First-principles data

Within PBEsol, Ti2Al (space group I4/mmm) is found to have a density of states within about 0.2 eV of the Fermi level of 0.658 states/eV per atom, a mean Fermi velocity of 3.147 10⁵ m/s, a Drude plasma energy (mean over directions) of 3.529 eV, a Drude plasma energy (in the basal plane) of 4.179 eV, a Drude plasma energy (along c) of 1.554 eV and a resistivity times mean free path, ρλ (mean over directions) of 15.16 10⁻¹⁶ Ω m². Within HSEsol, CuIrTi (space group Cmcm) (at 7.5 GPa) is found to have a density of states within about 0.2 eV of the Fermi level of 0.177 states/eV per atom. AgAuLiLa (space group R3m) was studied in r2SCAN+SOC, where its density of states within about 0.2 eV of the Fermi level equals 0.753 states/eV per atom and its mean Fermi velocity equals 2.853 10⁵ m/s. GeP (space group R-3m) (in the SiP lattice) was studied in LDA, where its density of states within about 0.2 eV of the Fermi level equals 0.084 states/eV per atom. Al4GaN2As3 (space group R3m) was studied in r²SCAN, where its density of states within about 0.2 eV of the Fermi level equals 0.039 states/eV per atom. Within HSE06, CoPt (space group Pmma) is found to have a density of states within about 0.2 eV of the Fermi level of 0.386 states/eV per atom, a spin polarisation near the Fermi level of -43.31 % and a largest spin moment on one atom of 2.466 μB. Experiment gives CoPt (P4/mmm) an ordered moment of 1.7 μB (powder, for Co, neutron diffraction). Within PBEsol, Ru3Nb (space group I4/mmm) is found to have a density of states within about 0.2 eV of the Fermi level of 1.052 states/eV per atom, a mean Fermi velocity of 4.497 10⁵ m/s, a Drude plasma energy (mean over directions) of 7.191 eV, a Drude plasma energy (in the basal plane) of 7.068 eV, a Drude plasma energy (along c) of 7.431 eV and a resistivity times mean free path, ρλ (mean over directions) of 5.578 10⁻¹⁶ Ω m². Within WC, C49 TiSi2 (space group Cmcm) (under biaxial strain of +2% in the (100) plane) is found to have a density of states within about 0.2 eV of the Fermi level of 0.272 states/eV per atom. Within vdW-DF3-opt2, Al2Nb (space group P6/mmm) is found to have a density of states within about 0.2 eV of the Fermi level of 0.605 states/eV per atom and a mean Fermi velocity of 4.133 10⁵ m/s. Within HSE06, AlInAgZr (space group Pmmm) (in the ZrZnInAl lattice) is found to have a density of states within about 0.2 eV of the Fermi level of 0.283 states/eV per atom and a mean Fermi velocity of 7.303 10⁵ m/s. AgCd5Pd2 (space group Cmmm) was studied in PBEsol, where its density of states within about 0.2 eV of the Fermi level equals 0.317 states/eV per atom. Al4NbTi (space group F-43m) was studied in PBEsol+SOC, where its density of states within about 0.2 eV of the Fermi level equals 0.481 states/eV per atom. Within r²SCAN, L12 Pd3Ti (uniaxial [111] strain of +3%, laterally clamped) (remark: doubtful: the average over energy may be far from the value at the Fermi level itself, and can even change the other way) is found to have a density of states within about 0.2 eV of the Fermi level of 0.561 states/eV per atom and a mean Fermi velocity of 2.159 10⁵ m/s. Ta2ZrVGe2 (space group I4mm) was studied in WC, where its density of states within about 0.2 eV of the Fermi level equals 0.556 states/eV per atom. cubic FeSrO3 was studied in LDA+SOC, where its density of states within about 0.2 eV of the Fermi level equals 0.244 states/eV per atom, its largest spin moment on one atom equals 2.722 μB and its largest orbital moment on one atom, in size equals 0.021 μB. Measurements on it find an ordered moment of 2.7 μB (perovskite, for Fe, 77 K, helical spin structure). Hg2MgO3 (space group P-3m1) (in the MgCd2O3 lattice) was studied in PBEsol, where its density of states within about 0.2 eV of the Fermi level equals 0.201 states/eV per atom. Mo2NbZrGe2 (space group P4mm) was studied in LDA (VWN), where its density of states within about 0.2 eV of the Fermi level equals 0.677 states/eV per atom. Au2Ir (space group I4/mmm) was studied in r2SCAN+SOC, where its density of states within about 0.2 eV of the Fermi level equals 0.692 states/eV per atom, its largest spin moment on one atom equals 0.545 μB and its largest orbital moment on one atom, in size equals 0.132 μB. Pd3Au (space group Cmmm) was studied in r2SCAN+SOC, where its density of states within about 0.2 eV of the Fermi level equals 1.378 states/eV per atom. Within AM05, AuScY (space group I4mm) is found to have a density of states within about 0.2 eV of the Fermi level of 1.714 states/eV per atom and a mean Fermi velocity of 2.021 10⁵ m/s. Within r²SCAN, Pd3TeSe5 (space group P3m1) (on the lattice of Pt3TeSe5) is found to have a density of states within about 0.2 eV of the Fermi level of 0.417 states/eV per atom. PtYAs (space group P-6m2) was studied in WC, where its density of states within about 0.2 eV of the Fermi level equals 0.409 states/eV per atom and its mean Fermi velocity equals 5.200 10⁵ m/s. Within HSEsol, Al3Ti4 (space group P6/mmm) is found to have a density of states within about 0.2 eV of the Fermi level of 0.408 states/eV per atom. Within PBEsol, CoCd4 (space group I4/m) (ε_biax = +2.25% in the (001) plane, all other strains zero) is found to have a density of states within about 0.2 eV of the Fermi level of 0.493 states/eV per atom, an energy relative to the unstrained cell of 6.463 meV/atom and a mean in-plane stress, positive in tension of 2.165 GPa.